With HSE06+D3, we obtain for tetragonal AgH4WNO4 (I-4) a D_calc of 4.025 g/cm³, a mean nearest-neighbour distance of 1.502 Å, an a-axis lattice constant of 7.161 Å, a c-axis length of 6.013 Å and an average first-shell bond length around the O site of 1.785 Å. With DFT (PBEsol), we obtain for tetragonal La2HfO2 (I4/mmm) a calculated E_g of 0.00 eV. Calculations on tetragonal Co3PtNi4 (P4/mmm) with MACE-MPA-0 (machine-learned potential) yield an elastic stiffness coefficient c44 of 131.1 GPa, a Poisson's ratio from the Hill-averaged bulk and shear moduli of 0.294, a longitudinal wave velocity of the polycrystalline aggregate of 5.834 km s⁻¹, a v_t (polycrystal) of 3.152 km s⁻¹ and a Θ_D (elastic) of 461.3 K. Calculations on trigonal ordered Hf0.8Ti0.2Se1.6Te0.4 (P3m1) with rev-vdW-DF2 yield a ΔH_f of -1.18 eV per atom. Calculations on Sc4NiZnAlGa (R3m) with rev-vdW-DF2 (remark: doubtful: it includes the strain energy of another functional's geometry) yield a ΔH_f of -0.50 eV per atom. Calculations on TlNiGaF6 (P312) with SCAN+rVV10 yield a largest on-site spin moment of 1.761 μ_B. Calculations on tetragonal Y4Rh3Pt (P4/mmm) with DFT (PBEsol) yield an a-axis lattice constant of 4.796 Å, a c-axis length of 6.827 Å, a D_calc of 9.087 g/cm³ and a mean nearest-neighbour distance of 2.940 Å. Calculations on tetragonal ordered HfVSi0.5Ge0.5 (I4mm) with SCAN (remark: doubtful: it includes the strain energy of another functional's geometry) yield a ΔH_f of -0.71 eV per atom. Calculations on ST12 Ge with DFT (PBEsol) yield an atomic volume of 20.5 Å^3/atom. Experiment gives Ge (P43212) a volume of 20.45 Å³/atom (diffraction). Calculations on monoclinic Zr4N5 (C2/m) with MACE-MPA-0 (machine-learned potential) yield a bulk modulus K of 195 GPa. With revTPSS, we obtain for TiCo4Ni (F-43m) (remark: doubtful) a magnetic moment per atom of 0.94 Bohr magnetons per atom. Calculations on orthorhombic W2Ru5Ni (Amm2) with HSEsol+SOC yield an atomic volume of 13.2 Å^3/atom. With WC, we obtain for orthorhombic Sn3PbSe2Te2 (Fmm2) (remark: doubtful: it includes the strain energy of another functional's geometry) a ΔH_f of -0.34 eV per atom. Calculations on triclinic C8H12N4 (P-1) with rVV10 yield an average electron effective mass of 3.48 m₀. With DFT (PBEsol), we obtain for rhombohedral FeCuP2O6 (R3) a D_calc of 3.269 g/cm³, a mean nearest-neighbour distance of 1.627 Å, an a-axis lattice constant of 5.385 Å, a c-axis length of 16.83 Å and an average distance from the P site to its 6 nearest neighbors of 2.225 Å. With HSE06 hybrid DFT, we obtain for rhombohedral ZnMoF6 (R-3) a largest on-site spin moment of 1.738 μ_B.